rhombohedral MoNbTi6C4 [#160], neutral H_i defect, vs. pure elements, 24 atoms/cell; HSE (remark: doubtful: it includes the strain energy of another functional's geometry); E_f -0.78 eV
monoclinic AuLa4Br5 [#12]; PET-OMat-S (machine-learned potential); enthalpy of formation -1.63 eV atom⁻¹
LiNbO3-type TaLiO3, B_Li defect, 1/8 substitution; PET-OMat-S (machine-learned potential); substitution energy E_sub 3.67 eV
rhombohedral Zn5CdMgO7 [#160], neutral V_O defect (site 2 of 7), vs. pure elements, 42 atoms/cell; HSE; E_f 4.08 eV
tetragonal ordered TaPtAl0.5In0.5 [#115]; r²SCAN; mean atomic volume 19.2 Å³ per atom
monoclinic Cr2Zr3N5 [#12], (100) surface, slab thickness = 8.8 Å; GGA-PBEsol; work function Φ 4.45 eV
NbZrHfS6, 2D slab; LDA; density of states within about 0.4 eV of the Fermi energy 0.469 states/eV per atom
tetragonal Ra2TeH2 [#139], (101) surface, slab thickness = 12.7 Å; TPSS; ionization potential (IP) 2.60 eV
tetragonal Sn2Ag2La [#139], neutral V_Sn defect, supercell size: 25 atoms; r²SCAN; density of states within about 0.4 eV of the Fermi energy 0.362 states/eV per atom
InAl2P3 [R3], neutral P vacancy (site 4 of 4), 48-atom cell, from the pure elements; HSE (remark: doubtful: it includes the strain energy of another functional's geometry); E_f 4.38 eV
trigonal Ru3Nb2Ti [#164], (11-20) surface, slab thickness = 8.8 Å; vdW-DF3-opt1; calculated band-gap energy 0.00 eV
cubic PdRb2I6, Ba_Rb defect, 1/8 substitution; r²SCAN (remark: doubtful); substitution energy E_sub -2.78 eV
ZrIrP [Pnma], S substituting for P, 1 in 8; GGA-PBEsol; substitution energy E_sub 1.30 eV
Sc4InSnC2 [P-6m2]; SevenNet-0 (machine-learned potential); lowest zone-center optical phonon frequency (negative if imaginary) 44.79 cm^-1
orthorhombic ordered Rb0.5K0.5C [#62], (010) surface, slab thickness = 5.7 Å; SCAN+rVV10 (remark: doubtful: it includes the strain energy of another functional's geometry); specific surface energy 0.32 J/m²
Ba2BiTaO6 [R-3], Re substituting for Ta, 1 in 4; MN15 (remark: doubtful); calculated largest energy gap near the Fermi level 3.673 eV; vs lab value: Ba2BiTaO6 (R-3): band gap 3.2 eV (film, 40 nm, optical absorption)
hexagonal MoN [#194]; vdW-DF2; density of states within about 0.4 eV of the Fermi energy 0.435 states/eV per atom
tetragonal Sn2Pd2Ba [#129], (100) surface, slab thickness = 7.1 Å; PET-MAD-S 1.6 (machine-learned potential); specific surface energy 0.80 J/m²
monoclinic Ir2Ca3Si4 [#12], Sr_Ca defect (8-fold site), 1/9 substitution; r²SCAN; substitution energy E_sub 0.03 eV
Sc2CoAl8 [P4/mmm], neutral C interstitial, 33-atom cell, from the pure elements; AM05 (remark: doubtful: it includes the strain energy of another functional's geometry); E_f 0.98 eV
In2Ga4AlSb7 [Imm2], neutral Ga-on-In antisite, 28-atom cell, from the pure elements; r²SCAN; E_f -0.01 eV
kotulskite (PdTe) [P63/mmc], Nb substituting for Pd, 1 in 16; PET-OMat-S (machine-learned potential); substitution energy E_sub 0.50 eV
monoclinic CrSc2C2 [#12], Ti_Sc defect (4-fold site), 1/12 substitution; r²SCAN; density of states within about 0.4 eV of the Fermi energy 0.555 states/eV per atom
tetragonal Lu2SrO4 [#141], N_O defect, 1/16 substitution; r²SCAN; substitution energy E_sub 5.51 eV
TiNi [P4/nmm]; r²SCAN; mean atomic volume 13.4 Å³ per atom; vs lab value: TiNi (P21/m): volume 13.69 Å³/atom (diffraction)
tetragonal ZnFeLa2C [#123], Ni_Zn defect, 1/6 substitution; MGGAC; spin polarization ratio near the Fermi energy -2.99 %; maximum atom-resolved spin moment 2.235 μB
MgLaSn [P4/nmm]; MACE-MPA-0 (machine-learned potential); elastic constant C44 14.38 GPa; Poisson's ratio (Voigt–Reuss–Hill average) 0.315; isotropic aggregate VP 3.821 km/s; polycrystalline shear wave velocity 1.987 km/s; ΘD (elastic) 217.0 K
hexagonal NbHfCS [#187]; r²SCAN (remark: without LO-TO splitting); ω_max(Γ) 627 cm^-1
cubic NbFeBa2O6 [#225], Ta_Nb defect, 1/4 substitution; r²SCAN (remark: not the ground state); net spin magnetic moment per cell 20 μB; maximum atom-resolved spin moment 4.123 μB
tetragonal Rh2KP2 [#139], (101) surface, slab thickness = 3.7 Å; vdW-DF3-opt1 (remark: doubtful: it includes the strain energy of another functional's geometry); specific surface energy 1.19 J/m²
CsCl-type PtSc, (110) surface, slab thickness = 11.5 Å; r²SCAN; work function Φ 3.61 eV
tetragonal AgPdCa4 [#124], (101) surface, slab thickness = 9.5 Å; GGA-PBEsol; specific surface energy 0.60 J/m²